| compound | space group | system | observed | method | remark | result |
|---|---|---|---|---|---|---|
| Ir2RhSe8 | P-1 | - | - | DFT (r2SCAN) | - | lattice constant c 6.030 Å; density 8.517 g/cm³; mean distance to the nearest neighbour 2.465 Å; shortest distance from Ir to its first shell of neighbours 2.495 Å; longest distance from Ir to its first shell of neighbours 2.511 Å |
| trigonal Zn₆STe₅ | P3m1 | biaxial ε_∥ = -3%, (101̄0) plane | - | hybrid DFT (HSE06) | - | lattice constant c 20.33 Å; density 5.555 g/cm³; mean distance to the nearest neighbour 2.543 Å; shortest distance from Zn to its first shell of neighbours 2.316 Å; longest distance from Zn to its first shell of neighbours 2.630 Å; strain normal to the (10-10) plane 2.520 % |
| 4Hb-TaSe₂ | P6₃/mmc | biaxial ε_∥ = -1.2%, (101̄0) plane | unstrained TaSe2 (4Hb, P63/mmc): a = 3.46, c = 25.188 Å; unstrained TaSe2 (α): density 8.6 g/cm³ | r2SCAN+D3(BJ) | - | lattice constant c 24.91 Å; density 8.736 g/cm³; mean distance to the nearest neighbour 2.584 Å; shortest distance from Se to its first shell of neighbours 2.582 Å; longest distance from Se to its first shell of neighbours 2.598 Å; strain normal to the (10-10) plane 0.413 % |
| trigonal InTe₂ | P3̄m1 | biaxial ε_∥ = +0.5%, (101̄0) plane | - | DFT (r2SCAN) | - | lattice constant c 5.651 Å; density 6.644 g/cm³; mean distance to the nearest neighbour 2.995 Å; shortest distance from Te to its first shell of neighbours 2.995 Å; longest distance from Te to its first shell of neighbours 3.449 Å; strain normal to the (10-10) plane -0.453 % |
| CO₂-III | - | - | CO2 (solid, Pa-3): density 1.565 g/cm³ (193 K) | HSE06+D3 | - | lattice constant c 6.561 Å; density 1.605 g/cm³; mean distance to the nearest neighbour 1.162 Å; shortest distance from O to its first shell of neighbours 1.162 Å; longest distance from O to its first shell of neighbours 1.162 Å |
| InGa2 | I4/mmm | - | - | DFT (r2SCAN) | doubtful: the k-mesh, or the interpolation on it, may be too coarse | lattice constant c 10.97 Å; density 6.726 g/cm³; mean distance to the nearest neighbour 2.916 Å; shortest distance from Ga to its first shell of neighbours 2.815 Å; longest distance from Ga to its first shell of neighbours 3.486 Å |
| rhombohedral Bi₂Sb₂STe₅ | R3m | uniaxial [112̄0] strain of -1% | - | HSE06+D3 | - | lattice constant c 61.29 Å; density 6.960 g/cm³; mean distance to the nearest neighbour 2.973 Å; shortest distance from Bi to its first shell of neighbours 2.754 Å; longest distance from Bi to its first shell of neighbours 3.203 Å; mean transverse strain 0.342 % |
| rhombohedral Al₆C₃N₂ | R3̄m | uniaxial [11̄00] strain of +1% | unstrained Al6C3N2 (R-3m): a = 3.248, c = 40.03 Å (diffraction), density 3.04 g/cm³ | DFT (r2SCAN) | - | lattice constant c 40.17 Å; density 3.038 g/cm³; mean distance to the nearest neighbour 1.900 Å; shortest distance from Al to its first shell of neighbours 1.816 Å; longest distance from Al to its first shell of neighbours 2.018 Å; mean transverse strain -0.247 % |
| tetragonal CdPb₄S₅ | I4/mmm | uniaxial [100] strain of -2% | - | hybrid DFT (HSE06) | - | lattice constant c 29.39 Å; density 7.173 g/cm³; mean distance to the nearest neighbour 2.731 Å; shortest distance from S to its first shell of neighbours 2.603 Å; longest distance from S to its first shell of neighbours 3.293 Å; mean transverse strain 0.582 % |
| tetragonal Sn₈GePb₇ | P4̄ | biaxial ε_∥ = -0.8%, (110) plane | - | DFT (r2SCAN) | - | lattice constant c 13.28 Å; density 6.935 g/cm³; mean distance to the nearest neighbour 2.840 Å; shortest distance from Pb to its first shell of neighbours 2.772 Å; longest distance from Pb to its first shell of neighbours 2.973 Å; strain normal to the (110) plane 0.657 % |
| Y5LiIn4 | P4/mmm | +2.4% uniaxial strain along [100] | - | DFT (r2SCAN) | - | lattice constant c 18.96 Å; density 5.742 g/cm³; mean distance to the nearest neighbour 3.233 Å; shortest distance from In to its first shell of neighbours 3.211 Å; longest distance from In to its first shell of neighbours 3.869 Å; mean transverse strain -0.931 % |
| monoclinic C₁₄H₂₄Si₂ | C2/m | - | a = 14.083, b = 10.649, c = 5.723 Å (single crystal, 173 K, single-crystal X-ray diffraction, on the paper's own axes) | HSE06+D3 | doubtful: two programs disagree under rVV10 | lattice constant c 5.585 Å |